DFT results

stannite Cu₂CdGeSe₄ (I4̄2m), +0.8% axial strain in the [100] direction / PET-OMat-S+D3(BJ) (machine-learned potential) (remark: without LO-TO splitting) / highest Γ-point phonon frequency: 266 1/cm; vs measured: unstrained Cu2CdGeSe4 (Pmn21): highest zone-centre phonon = 277 cm⁻¹ (powder, 295 K, micro-Raman)
Cd1 Pb3 S1 Se2 Te1 (Cm) / HSE12 / computed energy band gap: 1.80 eV
Hg1 Mg5 O6 (P6̄m2) / LDA+U / V/N: 12.0 Å³ per atom
Cu1 Pt2 W1 (Pmmm) / PBEsol / E_form: -0.21 eV atom⁻¹
Cu2 Mn1 Se4 Si1 (I4̄2m), -0.8% (001) biaxial strain / HSE06 / V/N: 22.0 Å³ per atom
Pb4 S4 Se1 Sn1 (R3̄m), -2% (0001) biaxial strain / GAM / computed lowest direct band-gap energy E_dir: 0.623 eV
Cd1 Hg1 Te2 (Cm) / LDA / V/N: 33.4 Å³ per atom
1T-NbTe₂ (P3̄m1), -1.5% [11̄00] uniaxial strain, lateral dimensions fixed / rev-vdW-DF2 / lowest optical-branch frequency at the BZ center (negative for an imaginary mode): 106.3 1/cm
F7 Nb1 Sr1 (P2₁/m) / PBEsol / average high-frequency dielectric constant: 2.605 / zero-frequency electronic refractive index (directional average): 1.614
Se2 V3 (I4/mmm), constrained to the Nb₃Se₂ lattice / rVV10 / lowest optical-branch frequency at the BZ center (negative for an imaginary mode): -56.18 1/cm
Al2 Se4 Te1 (I4/m), -3% [110] uniaxial strain, lateral dimensions fixed / PBEsol+D3(BJ) / strain energy: 5.113 meV/atom / uniaxial stress σ (positive in tension): -2.442 GPa
ZnZrIrNi (F-43m) / r²SCAN (remark: without LO-TO splitting) / highest Γ-point phonon frequency: 218 1/cm
Hg1 Se2 Zn1 (Pmn2₁) / r²SCAN / lowest optical-branch frequency at the BZ center (negative for an imaginary mode): 18.20 1/cm / directionally averaged lattice thermal conductivity κL at 300 K: 1.161 W m-1 K-1 / direction-averaged lattice contribution to the thermal conductivity at 300 K with every element isotopically pure: 1.170 W m-1 K-1
C3 Nb1 Ti5 (P31m) / HSEsol / V/N: 12.9 Å³ per atom
Al1 In1 P2 (I4̄2d), -1.5% (001) biaxial strain / LDA (remark: without LO-TO splitting) / highest Γ-point phonon frequency: 457 1/cm
Cs2 Mg1 Pb1 S3 Se1 (Cm) / PBEsol (remark: doubtful) / average high-frequency dielectric constant: 5.292 / zero-frequency electronic refractive index (directional average): 2.300
Ca1 Ge2 Zn2 (C2/m) / MACE-MPA-0 (machine-learned potential) (remark: doubtful) / E_form: -0.34 eV atom⁻¹
S1 V1 (P6̄m2), constrained to the TiS lattice / r²SCAN / basal-plane ρe-ph at 300 K: 37.94 μΩ-cm / c-axis electron-phonon resistivity at 300 K: 19.98 μΩ-cm / electron-phonon coupling strength λ: 0.382 / mean free path le of conduction electrons at 300 K: 3.516 nm
As2 Te5 (C2/m) / rVV10 (remark: without LO-TO splitting) / highest Γ-point phonon frequency: 184 1/cm
O3 Sc2 (R3̄) / r²SCAN / lowest optical-branch frequency at the BZ center (negative for an imaginary mode): 194.9 1/cm / average high-frequency dielectric constant: 4.190 / zero-frequency electronic refractive index (directional average): 2.047 / signed birefringence (nε − nω): -0.131; vs measured: O3 Sc2 (Ia-3): electronic permittivity = 4 (square of refractive index); O3 Sc2 (cubic, Ia-3): refractive index = 1.9943 (at 589 nm)
Pb6 S1 Se5 (C2/m), +1% (100) biaxial strain / HISS / computed energy band gap: 0.80 eV
Cd8 Se1 Te7 (P4̄m2) / r²SCAN / lowest optical-branch frequency at the BZ center (negative for an imaginary mode): 33.01 1/cm / directionally averaged lattice thermal conductivity κL at 300 K: 4.604 W m-1 K-1 / phonon thermal conductivity perpendicular to the c-axis at 300 K: 4.594 W m-1 K-1 / lattice contribution to the c-axis thermal conductivity at 300 K: 4.622 W m-1 K-1 / direction-averaged lattice contribution to the thermal conductivity at 300 K with every element isotopically pure: 4.658 W m-1 K-1
O4 Sr1 Y1 (Cm) / HSE06 (remark: doubtful: a missing or small moment may come from starting with too little spin, or none; without LO-TO splitting) / highest Γ-point phonon frequency: 1225 1/cm
Mo2B3 (Imm2) / r²SCAN / computed energy band gap: 0.00 eV